Calculated properties

[DD-RSH-CAM with spin-orbit coupling] MgZn4O5 (P3m1): calculated VBM–CBM gap = 4.3 eV; vs experiment: Mg0.2Zn0.8O (wurtzite, P63mc): band gap = 3.58 eV (film, 300 K, UV-Vis transmittance and reflectance)
[G0W0 with spin-orbit coupling] orthorhombic Ba2SiO4 (Pnma): calculated VBM–CBM gap = 7.5 eV
[GW (G0W0@HSE06)] monoclinic Sb4Te3Se3 (Cm), start: HSE06: calculated VBM–CBM gap = 0.4 eV; vs experiment: Sb2Se1.5Te1.5 (alloy): optical gap = 0.09 eV (optical properties)
[HSE06] triclinic Sr12Co10O27 (P1): calculated VBM–CBM gap = 1.9 eV